Calculated properties

Crystal, Space group, Case, Theory, Remark, Computed band gap [eV], measured
tetragonal CsTlClBr, "P4mm, #99", "(110) face, 3.4 Å thin film", DFT-PBEsol, -, 3.28, -
alpha′-CoFe, -, "(110) face, 7.9 Å thin film", DFT-r2SCAN, -, 0.00, "bulk CoFe (phase not stated): band gap 0 eV (metallic, no gap)"
orthorhombic ordered Sc₀.₈Al₀.₂N, "Immm, #71", -, DFT-PBEsol, doubtful: the gap is so narrow that the bands may be crossed or inverted, 0.14, -
orthorhombic Cu₂NiSn, "Cmcm, #63", "(001) face, 8.7 Å thin film", DFT-r2SCAN, -, 0.00, -
2H-WTe2, P63/mmc, "sheet, 1 layer", HSE06@PBE, -, 1.47, "WTe2 (Pmn21): band gap 0.07 eV (nanostructure, 1 layer, micro-focus laser ARPES at 30-40 K)"
InS, P63/mmc, "sheet, 2 layers", PBE+D3, -, 1.36, "bulk InS (orthorhombic, Pnnm): band gap 1.9 eV"
Ba3P4, Fdd2, "(010) surface, 4.6 Å film", HSE06@PBE, -, 1.62, -
In₆Te₂SSe₃, -, two-dimensional structure, HSE06@PBE, -, 1.99, -
tetragonal Hf₂TiSiO₈, "I-4m2, #119", -, DFT-HSE06, -, 5.37, -
Sb, -, "thin film exposing the (0001) face, ≈7 Å thick, Sb → Sn substitution at the outermost Sb sites", DFT-HSE06, -, 0.00, -
tetragonal TiRu₂Cu, "P4/mmm, #123", "(110) face, 6.5 Å thin film", DFT (LDA), -, 0.00, -
hexagonal TaNbCP, "P-6m2, #187", -, DFT (LDA), -, 0.00, -
tetragonal HfZrNbN₃, "I4mm, #107", "(110) face, 6.7 Å thin film", DFT-PBEsol, -, 0.00, -
orthorhombic HfZr₂Ti₂N₅, "Immm, #71", -, r2SCAN+rVV10, -, 0.00, -
rhombohedral BaHfN₂, "R3m, #160", -, DFT-HSE06, -, 2.73, "BaHfN2 (P4/nmm): band gap 2.17 eV (polycrystal, optical absorption edge)"
Ag₂O, -, "thin film exposing the (111) face, ≈8 Å thick, O → Se substitution at the outermost O sites", DFT (LDA), -, 0.97, -